DFT results

## Sb4SeTe5 (space group Cm)
HSE06+D3(BJ) results
calculated largest eigenvalue gap in the neighborhood of the Fermi level: 0.316 eV
calculated ε(lowest unoccupied) − ε(highest occupied): 0.316 eV

## WZ InAs
HSE12 results
calculated largest eigenvalue gap in the neighborhood of the Fermi level: 0.682 eV
calculated ε(lowest unoccupied) − ε(highest occupied): 0.682 eV
experimental value: InAs (wurtzite, P63mc): band gap = 0.48 eV (nanostructure, 10 K, polarized photocurrent spectroscopy)

## ScSbSeTe2, Br-for-Se substitution in a sheet, 1 out of 4
HSE06 results
calculated largest eigenvalue gap in the neighborhood of the Fermi level: 1.479 eV
calculated ε(lowest unoccupied) − ε(highest occupied): 0.000 eV

## TiVO3 (space group R32), neutral Ti-on-V antisite, 40-atom cell
PBE0 results
calculated largest eigenvalue gap in the neighborhood of the Fermi level: 0.315 eV
calculated ε(lowest unoccupied) − ε(highest occupied): 0.000 eV
cell spin magnetic moment: 1 μB
maximum local spin moment: 2.321 μB

## RbIO3 (space group Pmn21)
DD-r2SCANH results
calculated largest eigenvalue gap in the neighborhood of the Fermi level: 5.567 eV
calculated ε(lowest unoccupied) − ε(highest occupied): 5.567 eV
experimental value: RbIO3 (R3m): band gap = 4.0 eV (powder)

## LiNbO3-type TiZnO3
HSE06 results
calculated largest eigenvalue gap in the neighborhood of the Fermi level: 4.644 eV
calculated ε(lowest unoccupied) − ε(highest occupied): 4.644 eV
experimental value: TiZnO3 (R-3): band gap = 3.1 eV

## NbFeBa2O6 (space group Fm-3m), neutral Nb-site vacancy, 40-atom simulation cell
r²SCAN results
remark: not the ground state
calculated largest eigenvalue gap in the neighborhood of the Fermi level: 0.365 eV
calculated ε(lowest unoccupied) − ε(highest occupied): 0.000 eV

## Sn3Ge2S5Se5 (space group P1), Te-for-S substitution (site 2 of 5), 1 out of 10
HSE06+D3(BJ) results
calculated largest eigenvalue gap in the neighborhood of the Fermi level: 0.749 eV
calculated ε(lowest unoccupied) − ε(highest occupied): 0.749 eV